In2Sc2Se in #166, wavelength: 633, thickness: 10 by DFT-PBEsol -> minimum plasma frequency over polarization directions 3.55 eV, middle principal plasma frequency normalised by the highest 1, reflectance (633 nm) 57 %, LSPR quality factor −ε′/ε″ (λ = 633 nm) 0.30, color coordinate L* 76, CIELAB red–green component 6
RbSnP in P63mc, (11-20) surface by r2SCAN+rVV10 -> surface energy per unit area 0.6 J/m^2
Sr5Ge2N6 in C2/c by DFT-r2SCAN -> heat of formation -0.8 eV per atom
V5S4 in #87 by DFT-r2SCAN -> net magnetic moment μ 0.0 μB per atom
scheelite-type VLuO4 by DFT-r2SCAN -> volume per atom 11 Å³ per atom; vs observed: VLuO4 (I41/amd): volume = 12.80 Å³/atom (298 K, diffraction)
ordered Cd0.75Zn0.25Se in #215 by r2SCAN+rVV10 -> net magnetic moment μ 0.0 μB per atom
CdLaRbTe3 in #63 by r2SCAN+rVV10, harmonic -> lowest zone-center optical phonon frequency from r2SCAN (imaginary modes shown as negative) 21 cm^-1, frequency of the top phonon branch at Γ at the r2SCAN level, ignoring LO-TO splitting 161 cm^-1, lowest phonon frequency at cell-doubling wave vectors from r2SCAN (negative values denote imaginary modes) 1 cm^-1, r²SCAN minimum phonon frequency (negative if imaginary, otherwise set to 0) 0 cm^-1, ω_max (r2SCAN) 168 cm^-1, average phonon frequency ⟨ω⟩ calculated with r2SCAN 89 cm^-1
Ga4ZnMn5 in #2 by DFT-r2SCAN -> compression modulus 95 GPa
RuCoMn6(201) surface in #65 by DFT-r2SCAN -> surface energy per unit area 2.2 J/m^2
Ba3NaO in #38 by DFT-r2SCAN (remark: the magnetic order is undecided) -> maximum atomic magnetic moment μ_max 0.05 μB, saturation magnetization 0.03 T, unsigned degree of spin polarisation at EF 10 %
SnRuSc in #139 by DFT-r2SCAN -> volume per atom 20 Å³ per atom
chalcopyrite CuBSe2 by HSE06, on the structure from r2SCAN+rVV10 -> ion-clamped dielectric constant from the HSE06 hybrid functional 7.82
CoFeSi2 in #4 by DFT-r2SCAN -> net magnetic moment μ 0.3 μB per atom
ZnHf3Si3(001) surface in #12 by DFT-r2SCAN -> surface energy per unit area 1.5 J/m^2
BeO in Fm-3m by DFT-r2SCAN -> volume per atom 6 Å³ per atom; vs observed: BeO (P63mc): volume = 6.90 Å³/atom (diffraction)
TiLuB4(10-13) surface in #191 by DFT-r2SCAN -> work function 3.3 eV
Sr5P8 in #12 by DFT-r2SCAN -> a-axis lattice thermal conductivity at 600 K (r2SCAN, phonon BTE) 1.22 W/(m K), b-axis lattice thermal conductivity at 600 K from the Boltzmann transport equation with r2SCAN 1.15 W/(m K), phonon thermal conductivity along the c axis at 600 K from r2SCAN Boltzmann transport calculations 1.23 W/(m K), phonon mean free path at 50% cumulative lattice thermal conductivity at 600 K (BTE, r2SCAN) 9.4 nm, isotropic average of the lattice thermal conductivity tensor at 600 K without isotopic disorder (phonon Boltzmann equation, r2SCAN meta-GGA) 1.20 W/(m K), r2SCAN BTE 4ph share of heat-carrying phonon scattering at T = 600 K 16.1 %
HfZr4O in C2/c, (11-1) surface by DFT-r2SCAN -> surface energy per unit area 2.0 J/m^2
RuRe3Y2 in #194 by DFT-r2SCAN -> density 12.64 g cm⁻³, ΔE vs. competing phases 3 meV atom⁻¹, cohesive energy 6.45 eV per atom, DOS(EF) 1.03 per eV per atom
ZnCu2SiTeS3 in #8 by DFT-HSE06 -> net magnetic moment μ 0.0 μB per atom
Hf3C2N(10-13) surface in #164 by DFT-r2SCAN -> surface energy per unit area 2.2 J/m^2
Mo2As2O9 in #60 by r2SCANh -> static εr 13
Tl2CdGeTe4 in I-42m by G0W0 with spin-orbit coupling -> calculated electronic band gap 0.8 eV
Mg6GeO8 in #225 by DFT-r2SCAN -> volume per atom 10 Å³ per atom